| compound | symmetry | system | functional | remark | result | lab value |
|---|---|---|---|---|---|---|
| Hf2TiSnS8 | - | sheet, +1.5% uniaxial strain in its plane, at right angles to a shortest lattice vector | DFT (PBEsol) | - | strain energy per atom 1.640 meV atom⁻¹; uniaxial stress as force per unit width (positive for tension) 1.020 N/m | - |
| YSc2InN4 | P2/m | +1% uniaxial strain along [001], other dimensions held | DFT (PBEsol) | - | calculated Eg^dir 0.732 eV | - |
| LiNbO3-type zinc metatitanate | R3c, No. 161 | +0.5% uniaxial strain along [1-100] | DFT (PBE) | - | hole eff. mass (directional harmonic avg.) 1.990 m₀; strain energy per atom 0.139 meV atom⁻¹; uniaxial stress (+ tensile, − compressive) 0.964 GPa | - |
| ordered Al0.5In0.5N | R3m, No. 160 | +1% biaxial strain in the (0001) plane | HSE06@PBE | - | calculated energy band gap 1.91 eV | Al0.5In0.5N (alloy, wurtzite, P63mc): optical gap = 2.56 eV (film, sputtered on sapphire, degenerate n-type 10^20-10^21 cm-3, Burstein-Moss shifted) |
| GaAl3N4 | Pm | +2.25% biaxial strain in the (001) plane, other dimensions held | DFT (PBEsol) | - | static k value 9.6 | - |
| PbGeCTe | R3m, No. 160 | - | rVV10 | doubtful | cell volume per atom 28.4 Å^3/atom | - |
| AgNO3 (lunar caustic) | R3c, No. 161 | +2% uniaxial strain along [0001] | DFT (PBEsol) | - | lattice parameter a 5.061 Å; cell parameter along the c axis 17.30 Å; ρ 4.411 g/cm3; average nearest-neighbor distance 1.492 Å; smallest first-neighbour distance of nitrogen 1.263 Å; longest center-to-vertex distance in the N coordination polyhedron 1.263 Å | unstrained AgNO3 (R3c): a = 5.16, c = 16.58 Å (diffraction structure determination); unstrained AgNO3 (orthorhombic, Pbca): density = 4.35 g/cm³ |
| SnRuSr2O6 | I4/m, No. 87 | +3% uniaxial strain along [110] | DFT (PBEsol) | - | cell parameter along the c axis 8.051 Å; ρ 6.336 g/cm3; average nearest-neighbor distance 2.110 Å; smallest first-neighbour distance of tin 2.038 Å; longest center-to-vertex distance in the Sn coordination polyhedron 2.103 Å; mean transverse strain ε_trans -0.694 % | - |
| CoMnLi2As2 | P-4m2, No. 115 | +2.4% biaxial strain in the (001) plane | DFT (PBE) | doubtful | out-of-plane strain ε⊥ for the (001) orientation -1.597 % | - |
| In3P2Sb | C2221, No. 20 | - | PET-MAD-S 1.6 (machine-learned potential) | - | longitudinal wave speed cL in a polycrystal 4.240 km/s; isotropic aggregate VS 2.290 km/s; Debye temperature from elastic wave velocities 249.2 K | - |
| Nb3Ga3N8 | Pm, No. 6 | +2% biaxial strain in the (100) plane | PET-MAD-S 1.6 (machine-learned potential) | - | cell volume per atom 14.2 Å^3/atom | - |
| B8N6PAs | Pmm2, No. 25 | - | PET-MAD-S 1.6+D3(BJ) (machine-learned potential) | - | lowest zone-center optical phonon frequency (negative if imaginary) -248.3 cm⁻¹ | - |
| Mo4W2TaTi | R-3m, No. 166 | -0.5% biaxial strain in the (0001) plane | DFT (PBEsol) | - | lattice parameter a 4.432 Å; cell parameter along the c axis 21.95 Å; ρ 13.08 g/cm3; average nearest-neighbor distance 2.715 Å; smallest first-neighbour distance of tantalum 2.720 Å; longest center-to-vertex distance in the Ta coordination polyhedron 2.752 Å | - |
| CrMoW2N4 | P3m1, No. 156 | +2% biaxial strain in the (10-10) plane | SevenNet-0 (machine-learned potential) | - | strain energy per atom 12.51 meV atom⁻¹; mean in-plane stress σ∥ (positive = tensile) 10.39 GPa | - |
| NaPSeTe | P3m1, No. 156 | at 4.5 GPa | PBE+D3 | doubtful: the gap is so narrow that the bands may be crossed or inverted | calculated energy band gap 0.11 eV | - |
| phenacite-type trigermanium tetranitride | - | - | PET-OMAD-S (machine-learned potential) | - | C44 63.93 GPa; VRH Poisson's ratio 0.313; empirically predicted hardness HV 11.88 GPa; longitudinal wave speed cL in a polycrystal 7.414 km/s; isotropic aggregate VS 3.869 km/s; Debye temperature from elastic wave velocities 557.3 K | Ge3N4 (Fd-3m): Vickers hardness = 28 GPa (load 1 N) |
| GaCdS2Cl | P2/m, No. 10 | - | DFT (LDA) | - | cell volume per atom 21.8 Å^3/atom | - |
| elemental bismuth-IV | Cmce, No. 64 | +1.6% biaxial strain in the (001) plane | DFT (PBE) | - | density of states within about 0.2 eV of the Fermi energy 0.512 states/eV per atom | - |
| PbSi6C7 | R3m, No. 160 | - | DFT (PBEsol) | - | lattice parameter a 3.163 Å; cell parameter along the c axis 54.86 Å; ρ 4.819 g/cm3; average nearest-neighbor distance 1.899 Å; smallest first-neighbour distance of silicon 1.831 Å; longest center-to-vertex distance in the Si coordination polyhedron 1.928 Å | - |
| ordered MoS1.25Se0.75 | P3m1, No. 156 | - | PBE+D3(BJ) | - | lattice parameter a 3.195 Å; cell parameter along the c axis 24.63 Å; ρ 5.957 g/cm3; average nearest-neighbor distance 2.443 Å | - |
| CrTi4N5 | R-3m, No. 166 | at 12 GPa | DFT (PBE) | - | calculated energy band gap 0.00 eV | - |
| InGaAl2N4 | P-42m | +0.8% uniaxial strain along [001] | DFT (LDA) | - | effective mass of electrons 0.21 m₀ | - |
| ordered CdI1.5Cl0.5 | R-3m, No. 166 | - | vdW-DF-cx | - | heat of formation -1.07 eV/atom | - |
| Co3W | Pmmm, No. 47 | spins ferromagnetic | DFT (PBEsol) | - | heat of formation 0.04 eV/atom | - |